## molybdenum (Mo) in Pm-3n, No. 223, (001) slab, slab thickness = 5.6 Å
DFT (PBEsol) results
computed band gap: 0.00 eV
measured: bulk Mo (Im-3m): band gap = 0 eV (a metal, no gap)

## Cd1 Pb4 Te5, (100) surface slab, ≈8-Å-thick layer, film plane {322} in the underlying cubic frame, outermost Te exchanged for Se
HSE06 hybrid DFT results
computed band gap: 0.89 eV

## Ca2 La1 N2 in R-3m, No. 166, (11-20) slab, slab thickness = 5.5 Å
HSE06 hybrid DFT results
computed band gap: 0.00 eV

## Al1 Au2 La1 Zn1 in I-4m2, No. 119
HSE06 hybrid DFT results
computed band gap: 0.00 eV

## C4 Hf1 N1 Zr4 in I4/mmm, No. 139, (110) slab, slab thickness = 4.6 Å
HSE06 hybrid DFT results
computed band gap: 0.00 eV

## Hf2WTiO8 in Cmm2
WC results
computed band gap: 0.00 eV

## Cu2 Pd1 Pt1 in P4/mmm, No. 123
N12 results
computed band gap: 0.00 eV

## SrO in P63/mmc, (10-11) surface, 9.0 Å film
N12-SX results
computed band gap: 3.02 eV
measured: bulk SrO (Fm-3m): band gap = 5.8 eV

## ordered Mg0.25Zn0.75O in I4/mmm, No. 139, (100) slab, slab thickness = 4.3 Å
DFT (PBEsol) results
computed band gap: 1.13 eV
measured: Mg0.25Zn0.75O (alloy, wurtzite, P63mc): band gap = 3.8 eV (film, 300 K, optical absorption)

## ordered Sb2Se1.5Te1.5 in Cm, No. 8
HSE06@PBE results
remark: doubtful: a single step from semilocal orbitals may not be sound here
computed band gap: 0.20 eV
measured: Sb2Se1.5Te1.5 (alloy): optical gap = 0.09 eV (optical properties)

## ordered Cd0.8Zn0.2Te in I-4, No. 82, (100) slab, slab thickness = 20.2 Å
r2SCAN meta-GGA results
computed band gap: 1.16 eV
measured: Cd0.8Zn0.2Te (alloy, F-43m): optical gap = 1.57 eV (300 K, transmission cut-on energy, optical transmission)

## Ba1 P2 Pd2 Sr1 in P-3m1, No. 164, (11-20) slab, slab thickness = 6.2 Å
HISS results
computed band gap: 0.00 eV

## Au3 Cu1 Mg4 in R-3m, No. 166, (11-20) slab, slab thickness = 6.8 Å
HSE06 hybrid DFT results
computed band gap: 0.00 eV

## Ag2 Sn1 Zn2 in P4/mbm, No. 127, (100) slab, slab thickness = 7.8 Å
r2SCAN meta-GGA results
computed band gap: 0.00 eV

## C1 Hf1 S1 Zr1 in R3m, No. 160, (11-20) slab, slab thickness = 8.4 Å
HSE06 hybrid DFT results
computed band gap: 0.00 eV

## FeRh5Ga4 in P4/mmm
BEEF-vdW results
computed band gap: 0.00 eV

## CsK3Te2Cl8I4 in P-4m2
TASK results
computed band gap: 2.33 eV

## MoSi2-type Ti2Pd in I4/mmm, No. 139, (101) slab, slab thickness = 5.9 Å
mBEEF results
computed band gap: 0.00 eV

## Cd3 Mg1 S3 Se1 in P3m1, No. 156, (11-20) slab, slab thickness = 4.1 Å
r2SCAN meta-GGA results
computed band gap: 2.94 eV

## InGa2P2Sb in Imm2, (100) surface, 8.1 Å film
HLE16 results
computed band gap: 1.40 eV

## Mg1 Ru2 V1 in P4/mmm, No. 123, (110) slab, slab thickness = 8.4 Å
HISS results
computed band gap: 0.00 eV

## potassium peroxide (KO) in Cmce, No. 64, (110) slab, slab thickness = 7.2 Å
HSE06 hybrid DFT results
computed band gap: 2.39 eV

## Ag1 Cu2 Pd3 in P-3m1, No. 164, (10-10) slab, slab thickness = 9.4 Å
r2SCAN meta-GGA results
computed band gap: 0.00 eV

## MgLu2TiO6 in R-3, (11-20) surface, 8.1 Å film
HISS results
computed band gap: 5.77 eV